Compound	Space group	System	Method	Remark	Result	observed
CsCuO2	No. 63	(001)-plane biaxial strain: +1.5%	PET-MAD-S 1.6 (machine-learned potential)	-	mean atomic volume 22.4 Å³ per atom	unstrained CsCuO2 (Cmcm): volume = 21.59 Å³/atom (diffraction)
orthorhombic PdSn	-	(010)-plane biaxial strain: +0.5%	DFT-PBEsol	-	d_max from Sn to its first coordination shell 2.805 Å; strain along the (010) plane normal -0.747 %	-
ScInN2	R-3m	-	DFT-PBEsol	without LO-TO splitting	highest Γ-point phonon frequency 578 cm-1	-
Fe3GeS4O	No. 187	(0001)-plane biaxial strain: -1.2%	DFT-PBE	-	DOS near EF (about ±0.2 eV) 0.852 states/eV per atom; spin polarization near the Fermi level -26.24 %; max. atomic spin moment ms 3.085 μ_B; strain energy -0.852 meV per atom; mean biaxial stress (tension positive) 0.851 GPa	-
W2MoO9	No. 65	-	DFT-PBE	-	d_max from O to its first coordination shell 1.921 Å	-
LiAgH2	No. 166	-	DFT (LDA)	without LO-TO splitting	highest Γ-point phonon frequency 972 cm-1	-
gallium	No. 64	[010] axis strained uniaxially by -2%	PW91	-	DOS near EF (about ±0.2 eV) 0.235 states/eV per atom; average Fermi velocity 7.702 10⁵ m/s	-
ordered InP0.8As0.2	No. 44	[010] axis strained uniaxially by +3%	DFT-PBE	-	mean atomic volume 27.4 Å³ per atom	-
ZnAl2GeO6	No. 164	lattice parameters set to ZnAl2SnO6 values	PBE+D3(BJ)	-	average distance from each atom to its closest neighbor 1.880 Å; mean bond length between the Ge site and its 6 nearest neighbours 2.016 Å	-
ordered Si0.5Ge0.5	No. 194	-	DFT-PBEsol	-	bulk modulus B 83 GPa	-
Mg5Zn2O7	No. 12	-	DFT-PBEsol	-	harmonic average of the effective mass of holes over crystal directions 1.570 mₑ	-
willemite-II silicon nitride	-	-	DFT-PBE	-	unit-cell edge length a 6.488 Å; D_calc 3.412 g/cm3; average distance from each atom to its closest neighbor 1.756 Å; shortest Si nearest-neighbour distance 1.756 Å; d_max from Si to its first coordination shell 1.756 Å	Si3N4 (phase not stated): density = 3.184 g/cm³